[LAK] intermetallic CrPb2 (I4/mmm) (remark: not the ground state): theoretical energy band gap = 0.00 eV
[TASK] BaTe (P63/mmc), at 1.5 GPa: theoretical energy band gap = 3.02 eV
[WC] Si3C (R3m): theoretical energy band gap = 0.00 eV
[LDA] BiAsTe3 (Cm): theoretical energy band gap = 0.31 eV
[HSE] TiSiC2 (P-4m2), +1.6% strain applied along the [100] axis: theoretical energy band gap = 1.72 eV
[BLYP] Sr2ZnPBi (P2_1/m): theoretical energy band gap = 0.35 eV
[HISS] ordered SrGa1.5Al2.5 (P-4m2): theoretical energy band gap = 0.00 eV
[HSE12s] Nb4RuAlC2 (P-6m2): theoretical energy band gap = 0.00 eV
[HSE12s] GaSnSe3 (P-31m): theoretical energy band gap = 0.56 eV
[DD-RSH-CAM] magnesium silver vanadium oxide (MgAgVO4) (I-4): theoretical energy band gap = 5.52 eV
[DD-r2SCANH] orthorhombic caesium lead bromide, uniaxially strained by +1.6% along [010], zero transverse strain: theoretical energy band gap = 4.73 eV
[HSE] cesium potassium silver antimonide (CsKAgSb) (P2_1/m): theoretical energy band gap = 1.53 eV
[HSE] Zn2HgCdMg2Te6 (P2): theoretical energy band gap = 1.12 eV
[HSE] lanthanum rhodium silicide (LaRhSi3) (I4mm): theoretical energy band gap = 0.00 eV; vs measured: band gap = 0 eV (tI10 (BaNiSn3 type), a metal, no gap)
[SCAN0] Al2NP (R3m), biaxial ε_∥ = -2.4%, (0001) plane: theoretical energy band gap = 0.93 eV
[HSE] Sc6SiGe2Se3 (C2/m): theoretical energy band gap = 0.00 eV
[r2SCAN+D3(BJ)-ATM] ordered ZrS1.25Se0.75 (Cm): theoretical energy band gap = 0.42 eV
[rev-vdW-DF2] intermetallic Pt2CdCu (P4mm): theoretical energy band gap = 0.00 eV
[HSE12] silver cadmium bismuth oxide (Ag3Cd2BiO6) (C2/m), biaxial ε_∥ = -1%, (010) plane (remark: doubtful): theoretical energy band gap = 1.32 eV
[RS-DDH] In3Cu3SiSe8 (P-4): theoretical energy band gap = 1.32 eV
[SCAN0] cubic inverse perovskite Ca3GeO, +0.75% strain applied along the [001] axis: theoretical energy band gap = 1.33 eV; vs measured: Ca3GeO (Imma): optical gap = 0.8 eV (from a Tauc plot for a direct gap, at room temperature, by diffuse reflectance, on a pressed powder)
[HSE] ordered Sc0.4In0.6N (Imm2): theoretical energy band gap = 1.93 eV
[GGA-PBEsol] lithium thallium iodide (Li2TlI3) (P-4m2), P = 2 GPa: theoretical energy band gap = 2.41 eV
[HSE] digallium trisulfide (Ga2S3) (Fddd): theoretical energy band gap = 1.56 eV; vs measured: Ga2S3 (Cc): band gap = 3.4 eV
[HSE] ordered Ga0.75Al0.25P0.5As0.5 (Pmm2): theoretical energy band gap = 1.89 eV
[GGA-PBEsol] intermetallic La2RhAu (Amm2): theoretical energy band gap = 0.00 eV
[SCAN0] ordered Cs0.5K0.5Cl (R-3m): theoretical energy band gap = 5.46 eV
[HISS] ordered In1.5Ga0.5SSe2 (Cm): theoretical energy band gap = 2.66 eV
[HSE] intermetallic ScCuAl2 (P4/mmm): theoretical energy band gap = 0.00 eV
[HSE] intermetallic AlRuGa (Pmmm): theoretical energy band gap = 0.00 eV
[HSE] PbSn5Si4Ge2 (P1): theoretical energy band gap = 0.44 eV
[LAK] barium yttrium aluminum oxide (Ba2YAlO5) (Imma), in the Ba2InAlO5 lattice: theoretical energy band gap = 3.58 eV